SnS2, freestanding sheet by MACE-MPA-0 (machine-learned potential) -> lowest optical phonon at the zone centre (negative if imaginary) 193.2 cm⁻¹
Mn2Fe2Co10NiPd (space group I4/mmm), +2% biaxial strain in the (001) plane, other dimensions held by GGA-PBEsol -> density of states within about 0.4 eV of the Fermi level 1.373 states/eV per atom, spin polarisation near the Fermi level -11.41 %, largest spin moment on one atom 2.731 μB, mean in-plane stress, positive in tension 8.411 GPa
MgGa2N2F2 (space group F-43m, #216) by r²SCAN -> mean electron mass 0.21 electron masses
HfTiZr2O8 (space group I-42m) by GGA-PBEsol -> calculated smallest direct gap 3.542 eV
LiBaCl3 (space group Pm-3m, #221) by PBE0@PBE -> calculated band gap 6.34 eV
bcc Ni by DFT-LDA -> net moment 0.37 μB per atom [experimental value: Ni (bcc, Im-3m): saturation moment per atom 0.52 μB (film, grown on GaAs(100), thickness up to 3.5 nm)]
RuCo3NiSi10 (space group Imm2), +3% biaxial strain in the (001) plane by GFN1-xTB (tight binding) -> energy relative to the unstrained cell 12.54 meV/atom, mean in-plane stress, positive in tension 4.854 GPa
CrB (space group Pnma, #62) by MACE-MPA-0 (machine-learned potential) -> volume 8.4 Å³ per atom [experimental value: CrB (Cmcm): volume 8.55 Å³/atom (diffraction)]